Nb2W2S7Se (P3m1, no. 156), neutral Nb self-interstitial (Nb_i), 36-atom cell by GFN1-xTB (tight binding) (remark: doubtful: the average over energy may be far from the value at the Fermi level itself, and can even change the other way) → density of states within about 0.4 eV of the Fermi level 0.663 states/eV per atom
Ti3C2Si MAX phase by PBE → density of states within about 0.4 eV of the Fermi level 0.309 states/eV per atom
HfTeSe (P3m1, no. 156), Cl atom occupying a Se lattice site (Cl_Se), 1 in 9 by PBE+D3(BJ) → density of states within about 0.4 eV of the Fermi level 0.250 states/eV per atom
Sn2GeSi (Pmm2) by LDA → density of states within about 0.4 eV of the Fermi level 0.105 states/eV per atom
HfNbCN (P3m1, no. 156), W atom occupying a Nb lattice site (W_Nb), 11.1% W by r²SCAN → density of states within about 0.4 eV of the Fermi level 0.201 states/eV per atom
Pt2Sn3 (P63/mmc, no. 194), neutral N in an interstitial position (N_i), 30-atom cell by PBEsol → density of states within about 0.4 eV of the Fermi level 0.324 states/eV per atom
L12 FeNi3 (Pm-3m) by PBEsol → density of states within about 0.4 eV of the Fermi level 0.868 states/eV per atom, spin polarisation near the Fermi level -57.87 %, largest spin moment on one atom 2.828 μB, Drude plasma energy (mean over directions) 5.904 eV, resistivity times mean free path, ρλ (mean over directions) 8.396 10⁻¹⁶ Ω m² [measured: ordered moment 2.97 μB (for Fe, neutron diffraction)]
LaZn5 (P6/mmm) by PBE → density of states within about 0.4 eV of the Fermi level 0.395 states/eV per atom
Si3C (P-4m2, no. 115), Co atom occupying a Si lattice site (Co_Si) (next to 2 C), 1 in 24 by r²SCAN → density of states within about 0.4 eV of the Fermi level 0.181 states/eV per atom, spin polarisation near the Fermi level -19.71 %, net spin moment of the cell 1.445 μB, largest spin moment on one atom 1.210 μB
ZrWC2 (P-6m2, no. 187), Hf atom occupying a Zr lattice site (Hf_Zr), 25% Hf by PBEsol → density of states within about 0.4 eV of the Fermi level 0.577 states/eV per atom
RuCoAl2 (I4/mmm) by PBEsol (remark: doubtful) → density of states within about 0.4 eV of the Fermi level 0.500 states/eV per atom
Ta3Nb2C5 (R-3m, no. 166), neutral Ta vacancy (V_Ta) (site 2 of 2), 40-atom cell by PBE → density of states within about 0.4 eV of the Fermi level 0.319 states/eV per atom